Calculated properties

## AlBN₂ (P3m1, No. 156), +4.5% biaxial strain in the (0001) plane
r²SCAN results
calculated minimum direct band gap: 4.481 eV

## GaKO₄Si (P6₃, No. 173)
HSE06@PBE results
calculated minimum direct band gap: 5.910 eV

## Ruddlesden-Popper Ba₂O₄Zr
HSE06@PBE results
calculated minimum direct band gap: 5.141 eV

## Mg₃S₇SeZn₅ (P3m1, No. 156), +2% biaxial strain in the (11-20) plane, other dimensions held
HSE06@PBE results
calculated minimum direct band gap: 2.593 eV

## delafossite CuO₂Rh (R3̄m, No. 166), +3.6% biaxial strain in the (0001) plane
GW (G0W0@PBE) results
calculated minimum direct band gap: 1.775 eV

## magnesium selenate (Cmcm, No. 63), +3% biaxial strain in the (001) plane
HSE06@PBE results
calculated minimum direct band gap: 4.832 eV

## Ba₂SnTiO₆ (barium tin titanium oxide) (Fm3̄m, No. 225)
GGA-PBEsol results
calculated minimum direct band gap: 3.031 eV

## ClPW, free-standing 2D crystal, +4% biaxial strain in its plane
GGA-PBEsol results
calculated minimum direct band gap: 0.651 eV

## HfZr₂TiO₈ (hafnium zirconium titanium oxide) (C222, No. 21)
r²SCAN results
calculated minimum direct band gap: 3.433 eV

## Cd₄S₇SeZn₄ (P3m1, No. 156)
PBE+D3(BJ) results
calculated minimum direct band gap: 1.135 eV

## WO3 (Pm-3m), -1% biaxial strain in the (001) plane
GW (G0W0@PBE) results
calculated minimum direct band gap: 2.246 eV
experimental value: unstrained WO3 (P21/c): smallest direct gap = 3.5 eV (direct optical gap, photoelectrochemical)

## TiO2-II (Pbcn), +1.6% uniaxial strain along [001], other dimensions held
HSE results
calculated minimum direct band gap: 4.061 eV
experimental value: unstrained TiO2 (anatase, I41/amd): smallest direct gap = 3.5 eV

## Pb₂SSe (Amm2, No. 38)
rev-vdW-DF2 results
calculated minimum direct band gap: 0.872 eV
experimental value: PbS0.5Se0.5 (alloy, Fm-3m): band gap = 0.33 eV (300 K)

## Ti4Pt3NiGe4 (R3m)
GGA-PBEsol results
calculated minimum direct band gap: 1.216 eV

## O₈Si₃Sn (R3m, No. 160)
GGA-PBEsol results
calculated minimum direct band gap: 3.212 eV

## elpasolite BiCs₂F₆Na (Fm3̄m, No. 225), on the lattice of Cs2NaYF6
PBE0@PBE results
calculated minimum direct band gap: 7.426 eV